DFT results

Al4Se3S (P3m1, No. 156) (under uniaxial strain of +1% in the [11-20] direction) was studied in PBE+D3(BJ), where its unit cell dimension a equals 3.687 Å, its cell length c equals 16.13 Å, its calculated density equals 3.276 g/cm3, its mean nearest-neighbor separation equals 2.417 Å, its shortest Se–X distance (X in the first shell) equals 2.439 Å and its longest Se bond length in the first coordination shell equals 2.445 Å. Within r²SCAN+D3(BJ), antifluorite Na2O (shear strain of +4.5% between the [001] and [110] directions) is found to have an energy relative to the unstrained structure of 2.466 meV/atom and a shear stress component of 1.422 GPa. TiOs (Pm-3m) (on the lattice of HfOs) was studied in PBE, where its mean nearest-neighbor separation equals 2.818 Å and its avg. NN distance at the Ti site (8 neighbors) equals 2.818 Å. Zn2BiNbN4 (Pm, No. 6) was studied in PBE (remark: doubtful: it includes the strain energy of another functional's geometry), where its formation energy per atom equals -0.2 eV/atom. Ba2HfTiO6 (P4/mmm, No. 123) (external pressure of 1.5 GPa) was studied in LDA+U, where its calculated lowest direct bandgap equals 2.269 eV. Ba2H3NS6 (P-62m, No. 189) was studied in PBE (remark: doubtful), where its static dielectric constant κ equals 9. B3N2P (Imm2, No. 44) (shear strain of +3% between the [001] and [100] directions) was studied in PBE+D3, where its energy relative to the unstrained structure equals 5.957 meV/atom and its shear stress component equals 8.232 GPa. Within PBEsol, Zn6Te5S (P31m, No. 157) is found to have a volume per atom of 26 Å³ per atom. Within PBE+D4, In6GaAlN8 (P3m1, No. 156) is found to have a m_h* (harmonic average over directions) of 0.162 mₑ. ScAl3N4 (Cm, No. 8) was studied in PBEsol, where its average electron effective mass equals 0.33 mₑ. In2Ga3AlSb6 (P3m1) (+1% biaxial strain in the (0001) plane) was studied in r²SCAN, where its unit cell dimension a equals 4.471 Å, its cell length c equals 21.85 Å, its calculated density equals 5.253 g/cm3, its mean nearest-neighbor separation equals 2.701 Å, its shortest Al–X distance (X in the first shell) equals 2.677 Å and its longest Al bond length in the first coordination shell equals 2.716 Å. GaAl2Sb2As (P3m1, No. 156) was studied in PET-OMat-S (machine-learned potential), where its formation energy per atom equals -0.2 eV/atom. BaSrHf2O6 (P4/mmm, No. 123) (shear strain of +1.5% between the [110] and [001] directions) was studied in GLLB-SC (remark: doubtful: the result may have an error that comes from the set-up or the analysis), where its average electron effective mass equals 0.57 mₑ. Within PBEsol+D3(BJ), MgCdSn2O6 (R3) (remark: doubtful: it includes the strain energy of another functional's geometry) is found to have a formation energy per atom of -1.9 eV/atom. HfNbNi6 (P-6m2, No. 187) was studied in PBEsol, where its volume per atom equals 12 Å³ per atom. Li2BiNbO6 (P4/m, No. 83) (external pressure of 4 GPa) was studied in r²SCAN+SOC, where its volume per atom equals 12 Å³ per atom. Within PBEsol, rutile WO2 (-1.2% isotropic strain within the (001) plane) is found to have a volume per atom of 11 Å³ per atom. When unstrained WO2 (P21/c) is measured, the volume is 11.09 Å³/atom (diffraction). Within SevenNet-0 (machine-learned potential), CsLaAl2Ge2 (Pmm2, No. 25) (+2.4% isotropic strain within the (001) plane) is found to have a volume per atom of 28 Å³ per atom. W4SSe7 (P3m1) (+2.4% biaxial strain in the (0001) plane, other dimensions held) was studied in GFN1-xTB (tight binding), where its average electron effective mass equals 0.61 mₑ. Within r²SCAN, Nb2VN3 (C2/m, No. 12) (+3% isotropic strain within the (001) plane) is found to have an electronic density of states near the Fermi level (within about 0.4 eV) of 0.276 states/eV per atom, an energy relative to the unstrained structure of 34.18 meV/atom and a mean biaxial stress (tension positive) of 17.59 GPa. CaOsS3 (I4/mcm, No. 140) was studied in PBE, where its volume per atom equals 19 Å³ per atom. Within PBE, RbLuSe2 (R-3m) (+3% uniaxial strain along [0001], other dimensions held) is found to have a lowest q = 0 optical phonon frequency ν_opt (minus sign if imaginary) of 55.56 cm^-1. Within PBEsol, CsRbGe2Cl6 (Pm, No. 6) (under uniaxial strain of +0.8% in the [100] direction) is found to have a volume per atom of 31 Å³ per atom. Al2SbAs (P-4m2, No. 115) was studied in SevenNet-0 (machine-learned potential), where its volume per atom equals 27 Å³ per atom. Nb4N (Pm-3m, No. 221) was studied in PBEsol, where its electronic density of states near the Fermi level (within about 0.2 eV) equals 0.955 states/eV per atom, its stiffness matrix element C11 equals 261.8 GPa, its stiffness matrix element C12 equals 212.3 GPa and its stiffness matrix element C44 equals -11.48 GPa. MgCdZn2S4 (P3m1) was studied in revPBE+D3(BJ) (remark: doubtful: it includes the strain energy of another functional's geometry), where its formation energy per atom equals -1.0 eV/atom. Within PBE, Zr3O (P6322) is found to have a volume per atom of 18 Å³ per atom. Experimentally, Zr3O (R-3c) has a volume of 17.83 Å³/atom (diffraction). Within PET-MAD-S 1.6 (machine-learned potential), GeHf5N8 (R-3m) is found to have a volume per atom of 13 Å³ per atom. Gd4Co2In5 (P2/m) was studied in PBE+U, where its volume per atom equals 24 Å³ per atom. Within PBEsol, HfZrO4 (P-4m2) (-1.2% biaxial strain in the (001) plane) (remark: without LO-TO splitting) is found to have a highest Γ-point phonon frequency of 681 cm^-1. α-AlH3 (under uniaxial strain of -2% in the [0001] direction) was studied in GW (G₀W₀@PBE), where its calculated lowest direct bandgap equals 4.578 eV. In the lab, unstrained AlH3 (R-3c) shows an optical gap of 3.72 eV (powder, UV-vis diffuse reflectance absorption edge). Within PBEsol, PbSiGe2 (P-4m2) is found to have a stiffness matrix element C44 of 37.21 GPa.